formula & symmetry & system & theory & remark & result & measured \\
\hline
HfSe$_{3}$ & P2$_{1}$/m & -3% biaxial strain in the (001) plane & r2SCAN & - & average DOS within approximately ±0.2 eV of the Fermi level 0.086 states/eV per atom & - \\
PtCo2Ni2Si10 & R3m & at 3 GPa & HSE06 & - & average DOS within approximately ±0.4 eV of the Fermi level 0.148 states/eV per atom & - \\
ordered GaP$_{0.5}$As$_{0.375}$Sb$_{0.125}$ & P3m1 & - & r2SCAN & - & heat of formation -0.41 eV atom⁻¹ & - \\
Ru$_{2}$CoPt$_{4}$Al & P4/mmm & - & HISS & not the ground state; doubtful & atomic volume 14.4 A^3/atom & - \\
CoAuCuIn3 & P-3m1 & - & r2SCAN & - & atomic volume 19.4 A^3/atom & - \\
Hf$_{3}$FeRh$_{2}$ & P4/mmm & +2.4% biaxial strain in the (001) plane, other dimensions held & PBEsol+DMFT & - & largest long-lived d-shell local moment in the paramagnetic state 0.840 μB; largest instantaneous d-electron local moment 1.852 μB; m*/m$_{band}$ 1.654 & - \\
In$_{2}$AlSb$_{3}$ & Cmcm & - & HSE06 & doubtful: the cells may differ in a second way, such as a distortion that only some of them made, so their differences needn't come from the stated change & average DOS within approximately ±0.4 eV of the Fermi level 0.348 states/eV per atom & - \\
LaNiAs$_{2}$ & P4/nmm & +1% biaxial strain in the (001) plane & r2SCAN & - & lattice constant a 4.054 Å; unit cell dimension c 10.02 Å; density 7.007 g/cm³; mean nearest-neighbour distance 2.690 Å; shortest La nearest-neighbour distance 3.167 Å; longest center-to-vertex distance in the La coordination polyhedron 3.279 Å & - \\
Pt$_{3}$C & P6$_{3}$22 & - & LDA & - & atomic volume 12.9 A^3/atom & - \\
Y4Co2Sn5 & C2/m & -0.5% biaxial strain in the (010) plane & SevenNet-0 (machine-learned potential) & - & energy difference ΔE with respect to the unstrained lattice 0.305 meV/atom; average in-plane stress (σ$_{xx}$ + σ$_{yy}$)/2 (tensile > 0) -0.399 GPa & - \\
Y$_{3}$SiN & Cmcm & - & PBEsol & - & average DOS within approximately ±0.2 eV of the Fermi level 0.909 states/eV per atom & - \\
MoPt$_{2}$Co & Cmcm & - & r2SCAN & - & average DOS within approximately ±0.2 eV of the Fermi level 0.918 states/eV per atom; spin polarisation near the Fermi level -12.16 %; maximum atom-resolved spin moment 1.724 μB & - \\
Mn$_{3}$FePt$_{2}$ & P4/mmm & on the lattice of Mn3FeNi2 & PBEsol & - & magnetization M 1.29 μ_B/atom & - \\
Mg$_{3}$RuAu$_{2}$ & P4/mmm & - & PBEsol & without LO-TO splitting & maximum zone-center phonon frequency (no LO-TO splitting) 334 cm⁻¹ & - \\
polar orthorhombic ZrO$_{2}$ & - & -1.5% biaxial strain in the (010) plane & HSE06 & - & longest center-to-vertex distance in the O coordination polyhedron 2.238 Å; out-of-plane strain normal to (010) 1.032 % & - \\
Fe$_{3}$GeO$_{4}$ & I-42m & at 6 GPa & r2SCAN & not the ground state & calculated energy band gap 0.00 eV & - \\
Ba$_{2}$CaMgCd$_{2}$P$_{2}$As$_{2}$ & Cm & - & PET-MAD-S 1.6 (machine-learned potential) & - & heat of formation -1.02 eV atom⁻¹ & - \\
Sr2Rh4NiP3 & P-4m2 & - & PBEsol & - & magnetization M 0.02 μ_B/atom & - \\
Sc$_{2}$BiSbO$_{6}$ & R3 & - & HSE06 & - & atomic volume 14.8 A^3/atom & - \\
α-Sn2P2O7 & P21/c & - & r2SCAN & - & average electron effective mass 0.77 m_e & - \\
Y$_{3}$Sc$_{3}$RhPbSi & P-6 & - & AM05 & doubtful: the average over energy may be far from the value at the Fermi level itself, and can even change the other way & average DOS within approximately ±0.2 eV of the Fermi level 1.062 states/eV per atom & - \\
TiFe3Al2 & P4/mmm & -3.6% biaxial strain in the (001) plane & MS2 & - & average DOS within approximately ±0.2 eV of the Fermi level 0.512 states/eV per atom; spin polarisation near the Fermi level -7.94 %; maximum atom-resolved spin moment 0.979 μB; energy difference ΔE with respect to the unstrained lattice 1.325 meV/atom; average in-plane stress (σ$_{xx}$ + σ$_{yy}$)/2 (tensile > 0) -9.509 GPa & - \\
HfPt$_{2}$Se$_{4}$Te$_{2}$ & Cm & -1% biaxial strain in the (001) plane & rev-vdW-DF2 & - & average DOS within approximately ±0.2 eV of the Fermi level 0.244 states/eV per atom; energy difference ΔE with respect to the unstrained lattice 1.687 meV/atom; average in-plane stress (σ$_{xx}$ + σ$_{yy}$)/2 (tensile > 0) -1.031 GPa & - \\
CrIr$_{3}$Ru$_{2}$ & Amm2 & -1% uniaxial strain along [010] & r2SCAN & - & atomic volume 13.5 A^3/atom & - \\
RuPtAgAl & F-43m & - & MACE-MPA-0 (machine-learned potential) & - & atomic volume 15.3 A^3/atom & - \\
SrPt$_{2}$SbGe & P4/nmm & - & HSE12s+SOC & - & calculated energy band gap 0.00 eV & - \\
alpha-cristobalite GeO$_{2}$ & - & - & PBEsol+D3(BJ) & doubtful: it includes the strain energy of another functional's geometry & heat of formation -1.61 eV atom⁻¹ & GeO2 (P3221): formation enthalpy = -554.6 kJ/mol, or -1.916 eV/atom (powder, 298 K, fluorine combustion calorimetry) \\
CaS2 & Pa-3 & - & rev-vdW-DF2 & - & atomic volume 24.1 A^3/atom & - \\
ordered Ge$_{0.5}$Si$_{0.5}$O$_{2}$ & Fdd2 & - & PBEsol & - & hole conductivity effective mass (directional harmonic mean) 2.770 m_e & - \\
BaAu$_{2}$HfSe$_{4}$ & I222 & - & PBEsol & doubtful & mean electronic dielectric constant ε$_{∞}$ 8.641; directionally averaged long-wavelength refractive index 2.939 & - \\
Mg$_{2}$Cu$_{3}$SbO$_{6}$ & R-3c & -0.8% biaxial strain in the (10-10) plane & N12-SX & - & calculated minimum direct band gap 2.592 eV & - \\
ReWS$_{4}$ & R3m & - & rev-vdW-DF2 & - & density 7.739 g/cm³; mean nearest-neighbour distance 2.411 Å; lattice constant a 3.176 Å; unit cell dimension c 36.72 Å; average distance from the W site to its 6 nearest neighbors 2.419 Å & - \\